First-principles data

According to SCAN, LiNaNbO6Ta [#146] (remark: doubtful: it includes the strain energy of another functional's geometry) has a formation energy per atom of -2.89 eV per atom.
At the PW91 level, the (100) SeTe5Zn6 surface [#5] (slab thickness = 6.4 Å) shows a valence band maximum below the vacuum level of 5.32 eV.
Measurements on CuInSe2 (I-42d) find a volume of 24.26 Å³/atom (diffraction). According to r2SCAN, alpha-copper indium selenide has a volume per atom of 24.6 Å³/atom.
At the r2SCAN level, Hf3TiNb2N6 [C2/m] shows a density of states N(E) averaged over approximately EF ± 0.4 eV of 0.354 states/eV per atom.
According to PBEsol, a neutral gallium-on-aluminum antisite defect in AlGa2InO6 [#146] (simulation box of 40 atoms) has an average outward relaxation of the first-neighbor shell around the defect of 0.053 Å and a max. displacement of host atoms of 0.066 Å.
According to PET-OMat-S (machine-learned potential), the neutral chlorine vacancy in ClNi3PSn2 [#160] (supercell size: 28 atoms, reference: pure elements) has a formation energy E_f of 1.26 eV.
According to PBEsol, the (100) surface of Si3C2Ge [Imm2] (9.4 Å film) has a valence band maximum below the vacuum level of 5.31 eV.
According to PW91, a neutral zinc-on-tin antisite defect in zinc tin trioxide [#155] (supercell size: 40 atoms, reference: pure elements) (remark: doubtful: it includes the strain energy of another functional's geometry) has a formation energy E_f of 3.04 eV.
According to HSE06, the (10-10) AlC2V surface [#186] (slab thickness = 14.2 Å) (remark: doubtful: the step to a band edge, which was taken from another method's bands, may not hold here) has an electron affinity (EA) of 5.03 eV.
In the lab, TiCu (P4/mmm) shows a volume of 14.08 Å³/atom (diffraction). According to PBE, TiCu [P-6m2] has a volume per atom of 14.5 Å³/atom.
Experimentally, MoN (phase not stated) has a work function of 5.33 eV (capacitor top electrode material). At the r2SCAN level, the (10-10) molybdenum mononitride surface [#194] (slab thickness = 7.4 Å) shows an E_vac − EF of 4.75 eV.
At the PBE+D3(BJ) level, a sheet of WSSe [P-3m1] (1 layer) (remark: doubtful) shows a valence band maximum below the vacuum level of 5.77 eV.
According to r2SCAN+rVV10, oxygen replacing nitrogen in NZr2 [#136] (12.5% O-doped) has a density of states N(E) averaged over approximately EF ± 0.4 eV of 0.452 states/eV per atom.
According to LDA, the (110) surface of γ-TiAl [P4/mmm] (6.0 Å film) has a density of states N(E) averaged over approximately EF ± 0.2 eV of 1.312 states/eV per atom.
According to PBEsol, CuNiZn2 [#123] has a density of states N(E) averaged over approximately EF ± 0.2 eV of 0.416 states/eV per atom and a mean Fermi velocity ⟨vF⟩ of 6.775 10⁵ m/s.
At the r2SCAN level, the (001) α-zirconium monosilicide surface (slab thickness = 10.6 Å) shows an average distance from each atom to its closest neighbor of 2.574 Å, a z_max − z_min of the slab's atomic positions of 9.489 Å and a minimum atomic pair distance r_min of 2.409 Å.
According to PBEsol, a neutral chlorine-on-iodine antisite defect in cesium dichloroiodate [#166] (supercell size: 32 atoms, reference: pure elements) (remark: doubtful: it includes the strain energy of another functional's geometry) has a formation energy E_f of 0.46 eV.
According to r2SCAN, CoCuNi [#44] has a total magnetic moment per atom of 0.84 μB per atom.
According to rVV10, Hf2S2SeTe [#156] has a formation energy per atom of -1.35 eV per atom.
According to PW91, the (001) orthorhombic SnTi3 surface (slab thickness = 9.5 Å) has a density of states N(E) averaged over approximately EF ± 0.2 eV of 1.413 states/eV per atom.
At the PBE+D3 level, a neutral O interstitial in K5RbS6 [Amm2] (36-atom cell, from the pure elements) (remark: doubtful: it includes the strain energy of another functional's geometry) shows a formation energy E_f of -1.44 eV.
At the PBEsol level, the (11-20) surface of MnCo [P-6m2] (7.3 Å film) (remark: doubtful) shows an E_vac − EF of 4.53 eV.
Measurements on ScRu (Pm-3m) find a = 3.203 Å (experimental lattice constant quoted from earlier work) and a density of 7.4 g/cm³ (B2). At the PBE level, B2 ScRu [Pm-3m] shows an a of 3.213 Å, a density of 7.309 g cm⁻³, an average distance from each atom to its closest neighbor of 2.783 Å and a minimum atomic pair distance r_min of 2.783 Å.
At the PBEsol level, Cs4LiAgV2O8 [Cm] (remark: doubtful) shows a CBM effective mass of 3.94 m0.
At the PBEsol level, a neutral fluorine interstitial defect in Cd2HgS2Se [#156] (supercell size: 24 atoms, reference: pure elements) (remark: doubtful: it includes the strain energy of another functional's geometry) shows a formation energy E_f of -1.46 eV.
At the RPBE level, a neutral silicon-on-germanium antisite defect in GeSi4 [#74] (supercell size: 30 atoms, chemical potential limit: Ge-rich) (remark: doubtful: it includes the strain energy of another functional's geometry) shows a formation energy E_f of -0.20 eV.
At the PBEsol level, CaO6SrZr2 [#38] shows a CBM effective mass of 0.84 m0.
According to LDA, Al4MgO8Zn [#216] has a formation energy per atom of -3.17 eV per atom.
According to PBE, K3OS2 [#143] has a density of 2.007 g cm⁻³, an average distance from each atom to its closest neighbor of 2.293 Å, an a of 8.255 Å, a c lattice constant of 5.534 Å, a ⟨dNN⟩ for S of 1.923 Å and a ⟨dNN⟩ for O of 1.709 Å.
At the SevenNet-0 (machine-learned potential) level, MgCdSn2O6 [Pmc21] shows a frequency of the highest optical mode at Γ in the computed cell of 652.8 cm⁻¹.
According to PET-OMAD-S (machine-learned potential), a neutral Zn interstitial in CdZnSSe [Cm] (36-atom cell, from the pure elements) has a formation energy E_f of 1.87 eV.
At the LDA level, the (010) AlAs2Ga surface [#8] (slab thickness = 4.0 Å) shows an average distance from each atom to its closest neighbor of 2.382 Å, a z_max − z_min of the slab's atomic positions of 2.481 Å and a minimum atomic pair distance r_min of 2.378 Å.